Calculated properties

Sc$_{4}$CuRuAg$_{4}$ (space group Cmmm) by PET-OMat-S (machine-learned potential) -> bulk modulus B 93 GPa
WMoSi2C4 (space group P3m1) by rev-vdW-DF2 -> DOS near E$_{F}$ (about ±0.2 eV) 0.396 states/eV per atom
Cs$_{2}$TeO$_{4}$ (space group I4/mmm) by PBEsol -> elastic tensor component C$_{13}$ 17.47 GPa, elastic tensor component C$_{33}$ 30.43 GPa, elastic tensor component C$_{44}$ 15.31 GPa, isotropic Poisson ratio (VRH) 0.201, aggregate compressional wave velocity V$_{P}$ 3.597 km s⁻¹, transverse sound velocity v$_{t}$ of the polycrystalline aggregate 2.201 km s⁻¹
Zr$_{2}$AlC (space group R$\bar{3}$m) by PBEsol -> basal-plane ρλ 13.90 10⁻¹⁶ Ω m², ρ$_{0λ}$ along c 49.51 10⁻¹⁶ Ω m²
La2SrSnO6 (space group R-3) by r2SCAN -> elastic tensor component C$_{13}$ 35.79 GPa, elastic tensor component C$_{33}$ 140.1 GPa, elastic tensor component C$_{44}$ 40.73 GPa, isotropic Poisson ratio (VRH) 0.273, aggregate compressional wave velocity V$_{P}$ 5.108 km s⁻¹, transverse sound velocity v$_{t}$ of the polycrystalline aggregate 2.853 km s⁻¹
CuBiTiS4 (space group Imma), on the lattice of CuBiHfS4 by r2SCAN (remark: without LO-TO splitting) -> ω$_{max}$(Γ) 316 1/cm
Li$_{2}$Zn$_{2}$AsP (space group Cm), +2.4% uniaxial strain along [100], other dimensions held by PBEsol (remark: without LO-TO splitting) -> ω$_{max}$(Γ) 335 1/cm
CsC2N2Br (space group R-3m) by WC (remark: doubtful) -> m$_{e}$* 1.33 m_0
ScAuAg$_{2}$ (space group I4/mmm) by PBEsol -> softest optical mode frequency at q = 0 (negative if unstable) 98.78 1/cm, phonon contribution to the basal-plane electrical resistivity at 300 K 10.49 μΩ·cm, phonon resistivity ρ$_{ph}$ parallel to c at T = 300 K 25.23 μΩ·cm, electron-phonon coupling constant λ 0.199, electronic MFP λ$_{e}$ (T = 300 K) 13.32 nm
Sr$_{2}$CrNbO$_{6}$ (space group C2/m), +2% uniaxial strain along [010] by CAM-B3LYP (remark: not the ground state) -> net magnetic moment μ 0.3 μB per atom
B2Al2PSb2As (space group C2) by PET-OMAD-S (machine-learned potential) -> formation energy from the elements 0.1 eV atom⁻¹
IrNi$_{2}$MgB (space group P4/mmm), on the lattice of IrNi2InB by r2SCAN -> net magnetic moment μ 0.0 μB per atom
MgHg2Zn2Se5 (space group Imm2) by PBEsol -> formation energy from the elements -0.6 eV atom⁻¹
Zr$_{6}$MnFe$_{2}$Rh$_{3}$ (space group Cmmm) by MACE-MPA-0 (machine-learned potential) -> G$_{Hill}$ 48.35 GPa, VRH Young's modulus 130.3 GPa, highest Γ-point phonon frequency of the simulation cell 218.2 1/cm, mixing enthalpy with respect to P4/mmm Zr$_{2}$MnRh and P4/mmm Zr$_{2}$FeRh -5.758 meV atom⁻¹, isotropic Poisson ratio (VRH) 0.348, aggregate compressional wave velocity V$_{P}$ 4.974 km s⁻¹
TiRe$_{3}$S$_{5}$Te$_{3}$ (space group P3m1) by LDA -> atomic volume 19 Å3/atom
Ru2PtIn (space group I4/mmm) by PBEsol+DMFT -> largest persistent d-electron local moment in the paramagnet 0.244 μ_B, maximum short-time (τ = 0) d-shell moment 1.590 μ_B, quasiparticle mass enhancement 1.283
RhCuTe$_{4}$ (space group P2/m), at 4 GPa by HSE06 -> computed bandgap energy 0.0 eV
indium gallium aluminum antimonide (InGaAl2Sb4) (space group Amm2) by r2SCAN -> hole effective mass (harmonic mean over directions) 0.131 m_0
Ti$_{4}$C (space group Pm$\bar{3}$m) by WC -> DOS near E$_{F}$ (about ±0.4 eV) 1.426 states/eV per atom
ε-MoO$_{3}$, +1.5% uniaxial strain along [001] by r2SCAN+rVV10 -> a-axis lattice constant 3.900 Å, unit-cell edge length b 3.671 Å, lattice constant c 7.182 Å, density ρ 4.782 g cm⁻³, mean NN distance 1.755 Å, shortest O–X distance (X in the first shell) 1.669 Å [experimental value: MoO3 (P21/m): a = 3.954, b = 3.687, c = 7.095 Å (on the paper's own axes); unstrained MoO3 (Pnma): density = 4.632 g/cm³]
ReO3-type WO$_{3}$ by HSE06 -> a-axis lattice constant 3.782 Å, density ρ 7.114 g cm⁻³, mean NN distance 1.891 Å, shortest O–X distance (X in the first shell) 1.891 Å, d$_{max}$ from O to its first coordination shell 1.891 Å [experimental value: a = 3.772 Å (powder); WO3 (monoclinic, P21/c): density = 7.2 g/cm³]
TaNbCTe$_{2}$ (space group C2/m) by r2SCAN -> DOS near E$_{F}$ (about ±0.2 eV) 0.219 states/eV per atom
Na$_{2}$HgCl$_{4}$ (space group Cmmm) by AM05 -> average high-frequency dielectric constant 3.044, mean long-wavelength refractive index 1.745
Ga$_{6}$P$_{4}$AsSb (space group P3m1) by r2SCAN -> softest optical mode frequency at q = 0 (negative if unstable) 39.24 1/cm, κ$_{l}$,avg (300 K) 24.97 W/m-K, phonon thermal conductivity κ$_{ph}$ in the plane normal to c at 300 K 30.38 W/m-K, isotropic average of the lattice thermal conductivity tensor at 300 K in the absence of isotopic disorder 25.77 W/m-K
Ti$_{3}$Mo (space group Immm) by AM05 -> atomic volume 16 Å3/atom
Ga$_{3}$BP$_{4}$ (space group Amm2) by PBEsol -> hole effective mass (harmonic mean over directions) 0.228 m_0, G$_{Hill}$ 63.20 GPa, VRH Young's modulus 155.6 GPa, isotropic Poisson ratio (VRH) 0.231, hardness (Vickers, empirical estimate) 9.543 GPa
In$_{5}$Ga$_{2}$P$_{5}$As$_{2}$ (space group R3m), at 3 GPa by r2SCAN -> a-axis lattice constant 4.070 Å, lattice constant c 70.07 Å, density ρ 5.045 g cm⁻³, mean NN distance 2.454 Å
Ti$_{2}$RuNiAl$_{2}$ (space group P$\bar{6}$m2) by r2SCAN -> ρ$_{0λ}$ along c 10.19 10⁻¹⁶ Ω m²
Ca5Bi2O2 (space group P4/mmm) by mBEEF -> atomic volume 25 Å3/atom
Ti$_{4}$Mo$_{4}$C$_{3}$N (space group I4mm) by HSE06 -> formation energy from the elements -0.8 eV atom⁻¹
MgZn$_{4}$SeTe$_{4}$ (space group Imm2), -2.4% uniaxial strain along [001] by r2SCAN -> energy relative to the unstrained structure 1.996 meV atom⁻¹, uniaxial stress (tension positive) -0.913 GPa
Hf$_{2}$PtS$_{2}$Se$_{4}$ (space group P3m1) by r2SCAN+rVV10 -> softest optical mode frequency at q = 0 (negative if unstable) 19.83 1/cm